Calculated properties

MACE-MPA-0 (machine-learned potential) predicts that Ba6Ni5O15 in R32 (pressure: 3 GPa) has a volume of 14 Å³ per atom.
GGA-PBEsol predicts that AgBiS in P1 has a volume of 25 Å³ per atom.
r²SCAN gives Sr6Pt2Au in P-31m a volume of 39 Å³ per atom.
PET-OMat-S (machine-learned potential) predicts that FeIrNiAl in Pmmm has a volume of 13 Å³ per atom.
GGA-PBEsol predicts that Au6SnBi in Pmm2 has a volume of 20 Å³ per atom.
r²SCAN gives Si5CSn4 in R3m (+0.5% biaxial strain parallel to (11-20)) a volume of 24 Å³ per atom.
GGA-PBEsol predicts that Cs2SnBrCl3I2 in Aem2 has a volume of 37 Å³ per atom.
N12 predicts that MgSe in R3m has a volume of 26 Å³ per atom.
BEEF-vdW gives InB4N2As3 in R3m a volume of 13 Å³ per atom.
r²SCAN gives Sc2In2N3F3 in C2 a volume of 14 Å³ per atom.
MACE-MPA-0+D3(BJ) (machine-learned potential) predicts that Ba2Y2Si2O in I4/mmm has a volume of 27 Å³ per atom.
PET-OMat-S (machine-learned potential) gives Ag2PtI3Br in Amm2 a volume of 33 Å³ per atom.
GGA-PBEsol predicts that CoIn in Pm-3m has a volume of 15 Å³ per atom.
MS-PBEl predicts that Cd3Zn3Se5Te in P3m1 has a volume of 27 Å³ per atom.
HSE predicts that HgZn5S5Se in P3m1 has a volume of 21 Å³ per atom.
MACE-MPA-0+D3(BJ) (machine-learned potential) gives LaLuSe3 in Pnma a volume of 26 Å³ per atom.
r²SCAN gives CaZnSiGeN4 in I-4 (-1% biaxial strain in the (001) plane) a volume of 12 Å³ per atom.
PET-OMat-S (machine-learned potential) predicts that V2RhNi in P4/mmm has a volume of 13 Å³ per atom.
MS0 gives TaTi3C2Al2 in Pmm2 a volume of 15 Å³ per atom.
r2SCAN+rVV10 gives Sn4Se3SC4N4F4 in Pm (+0.75% biaxial strain parallel to (001)) a volume of 20 Å³ per atom.
Stillinger-Weber (force field) gives Zn2Cd2SSe2Te in Amm2 a volume of 26 Å³ per atom.
r²SCAN predicts that ZrAgSb in Pnma has a volume of 21 Å³ per atom.
Measurements on Zn2V2O7 (C2/m) at ambient pressure find a volume of 12.71 Å³/atom (diffraction). r²SCAN gives α-Zn2V2O7 in C2/c (pressure: 3 GPa) a volume of 12 Å³ per atom.
HSE06+D3 predicts that gamma-N (pressure: 1 GPa) (remark: doubtful: two programs disagree under rVV10) has a volume of 18 Å³ per atom.